First-principles data

formula  space group  system  theory  remark  result  observed
Cu2MnTe3  P21/m  (10-1) surface  r2SCAN  -  electron work function 5.02 eV  -
Zn3Al2Te6  R3  -  r²SCAN+rVV10  -  largest principal value of the r2SCAN BTE lattice thermal conductivity tensor at room temperature 4.95 W/(m·K)  -
2H delafossite AgAlO2  -  -  r²SCAN0  without LO-TO splitting  highest optical phonon frequency at Γ 847 cm^-1  AgAlO2 (3-layer polytype, R-3m): highest zone-centre phonon 711 cm⁻¹ (powder, Raman)
yttrium tungsten oxide (Y6WO12)  R-3, no. 148  -  HSE06  -  formation energy per atom -3.46 eV per atom  formation enthalpy -6694 kJ/mol
NiAs-type PtSn  P63/mmc  (20-21) surface  r2SCAN  -  surface formation energy 1.18 J/m2  -
Bi6O8S  R-3, no. 148  (01-12)-oriented surface  r2SCAN  -  surface formation energy 0.29 J/m2  -
intermetallic SrMgIn2  Cmcm, no. 63  (010)-oriented surface  r²SCAN+rVV10  -  surface formation energy 0.62 J/m2  -
rhabdophane-type SmPO4  -  -  r²SCAN+rVV10  -  bulk modulus B_0 110 GPa  SmPO4 (P21/c): bulk modulus 127 GPa (polycrystal)